## I-aurous bromide (space group I4₁/amd, no. 141), shear strain of +3.6% between the [001] and [100] directions
GW (G0W0@PBEsol) results
calculated minimum direct energy gap: 2.347 eV

## fcc Ir (space group Fm-3m)
DFT (PBE) results
cell volume per atom: 14.5 Å^3/atom
measured: volume = 14.15 Å³/atom (diffraction)

## Pb2Zr2Se3Te3 (space group Amm2)
vdW-DF-cx results
remark: doubtful: it includes the strain energy of another functional's geometry
formation energy from the elements: -0.67 eV per atom

## VHf₂IrO₈ (space group Imm2, no. 44), at 10 GPa
r2SCAN+SOC results
remark: doubtful: the gap is so narrow that the bands may be crossed or inverted
calculated band gap: 0.04 eV

## TaRu (space group P4/mmm), +2% biaxial strain in the (110) plane
revTPSS results
DOS within ~0.2 eV of E_F: 0.987 states/eV per atom
Fermi velocity averaged over the Fermi surface: 4.998 10⁵ m/s
strain energy per atom: 11.32 meV atom⁻¹
mean in-plane stress σ_∥ (positive = tensile): 5.862 GPa

## ScCu₂InO₄ (space group P3̄m1, no. 164), -1% [11̄00] uniaxial strain
GLLB-SC results
remark: doubtful: the k-points may have missed a band edge, or a crossing of bands
hole conductivity effective mass (directional harmonic mean): 3.602 m_e

## Si₄C₃Ge (space group Amm2, no. 38)
r2SCAN meta-GGA results
cell volume per atom: 12.6 Å^3/atom

## CaHfFe₄ (space group P6̄m2, no. 187), in the ferromagnetic phase
r2SCAN meta-GGA results
DOS within ~0.4 eV of E_F: 0.807 states/eV per atom
DOS spin polarization near E_F: -49.58 %
maximum atom-resolved spin moment: 2.488 μB

## B20 RhSn
rSCAN results
remark: doubtful
DOS within ~0.2 eV of E_F: 0.229 states/eV per atom

## SnGeSe4, sheet, +1.2% biaxial strain in its plane
HSEsol results
calculated minimum direct energy gap: 1.025 eV

## K₂MgZrO₄ (space group F4̄3m, no. 216)
HSE06@PBE results
calculated band gap: 3.42 eV

## InAg4Cd2Sn (space group R-3m)
DFT (PBE) results
mass density: 8.924 g/cm3
mean nearest-neighbour distance: 2.936 Å
a-axis length: 4.922 Å
cell length c: 23.68 Å
mean bond length between the In site and its 8 nearest neighbours: 2.980 Å

## Li₂ZrTeO₆ (space group R3, no. 146)
PBE0 results
calculated minimum direct energy gap: 5.675 eV

## NiAs-type chromium monoantimonide (space group P6₃/mmc, no. 194)
SevenNet-l3i5 (machine-learned potential) results
cell volume per atom: 20.5 Å^3/atom
measured: volume = 19.88 Å³/atom (diffraction)

## GaBP₂ (space group P6̄m2, no. 187)
rSCAN results
remark: doubtful
hole conductivity effective mass (directional harmonic mean): 0.639 m_e

## MgHgZnTe₃ (space group Cm, no. 8), constrained to the CdHgZnTe₃ lattice
DFT (PBEsol) results
electron effective mass m*: 0.07 m_e

## copper thiochromite (CuCr₂S₄) (space group Fd3̄m, no. 227), initial structure: Fd-3m
DFT-LDA results
total magnetic moment per atom: 0.72 μB per atom
measured: saturation moment per atom = 0.7143 μB (thiospinel)

## RuCoNiSi₆ (space group Imm2, no. 44)
MACE-MPA-0 (machine-learned potential) results
cell volume per atom: 13.9 Å^3/atom

## In₆AlAs₅Sb₂ (space group Cm, no. 8), +1% [010] uniaxial strain
DFT (PBEsol) results
maximum first-shell bond length around antimony: 2.809 Å
strain averaged over the two transverse directions: -0.281 %

## A7 elemental antimony
DFT-LDA results
remark: doubtful
DOS within ~0.4 eV of E_F: 0.163 states/eV per atom

## Fe2HfO4 (space group Fd-3m)
PET-OMat-S (machine-learned potential) results
remark: without LO-TO splitting
highest-frequency Γ mode without LO–TO splitting: 736 1/cm

## MoSiC₂ (space group P4̄m2, no. 115)
DFT (PBE) results
DOS within ~0.2 eV of E_F: 0.697 states/eV per atom
Fermi velocity averaged over the Fermi surface: 3.727 10⁵ m/s
Drude plasma energy ħω_p averaged over directions: 5.280 eV
unscreened plasma energy in the basal plane: 5.518 eV
Drude plasma frequency for light polarized along c: 4.771 eV
directionally averaged resistivity–mean free path product: 8.147 10⁻¹⁶ Ω m²

## strontium magnesium tetrafluoride (SrMgF₄) (space group P4/mmm, no. 123)
HSE06@PBE results
calculated minimum direct energy gap: 7.951 eV

## InBP₂ (space group R3m, no. 160)
DFT (PBEsol) results
a-axis length: 3.629 Å
cell length c: 18.80 Å
mass density: 4.359 g/cm3
mean nearest-neighbour distance: 2.118 Å
d_min(P–first shell): 1.934 Å
maximum first-shell bond length around phosphorus: 2.176 Å

## HfWN2 (space group P-6), +2.4% biaxial strain in the (0001) plane, other dimensions held
DFT (PBE) results
DOS within ~0.4 eV of E_F: 0.176 states/eV per atom
mean in-plane stress σ_∥ (positive = tensile): 14.66 GPa

## WHf₃O₈ (space group P2/m, no. 10), constrained to the WRu₃O₈ lattice
r2SCAN meta-GGA results
DOS within ~0.4 eV of E_F: 0.383 states/eV per atom

## WSSe, ultrathin sheet
HSEsol results
remark: doubtful
ionization energy: 5.56 eV

## Al4P3As (space group R-3m)
SevenNet-0 (machine-learned potential) results
bulk modulus K: 114 GPa

## YGaO3 (space group R-3), R-3 order with 71% unlike pairs
PBE0 results
calculated band gap: 6.48 eV

## ditantalum pentoxide (Ta₂O₅) (space group Pmmn, no. 59), (010) plane strained biaxially by +2.25%
HSE06@PBE results
calculated minimum direct energy gap: 4.990 eV
measured: unstrained Ta2O5 (Amm2): band gap = 4.0 eV (powder, diffuse reflectance)

## Ca₄HfN₄ (space group P1̄, no. 2), (100) plane strained biaxially by +2%
DFT (PBEsol) results
hole conductivity effective mass (directional harmonic mean): 2.392 m_e
strain energy per atom: 6.564 meV atom⁻¹
mean in-plane stress σ_∥ (positive = tensile): 3.253 GPa

## WMoSe2Te2 (space group P-6m2)
optB88-vdW results
formation energy from the elements: -0.33 eV per atom